Simulation summary

compound	symmetry	case	theory	remark	result	experiment
MgSnPAs	I212121	-	DFT-r2SCAN	-	lowest optical phonon at the zone centre (negative if imaginary) 79.15 cm⁻¹; mean lattice thermal conductivity at 300 K 13.28 W/(m K); mean lattice thermal conductivity at 300 K with a single isotope of each element 13.70 W/(m K)	-
Ta₃V₂N₅	#187	-	SevenNet-0 (machine-learned potential)	-	lowest optical phonon at the zone centre (negative if imaginary) 42.61 cm⁻¹	-
LiCdInSe₃	#8	-	r2SCAN+D4	doubtful	hole mass (harmonic mean over directions) 0.463 m_e	-
27R-carborundum	-	uniaxial strain ε = -2% along [0001]	DFT-PBEsol	without LO-TO splitting	highest zone-center phonon frequency 969 cm⁻¹	unstrained SiC (3-layer polytype, F-43m): highest zone-centre phonon 795 cm⁻¹ (Raman)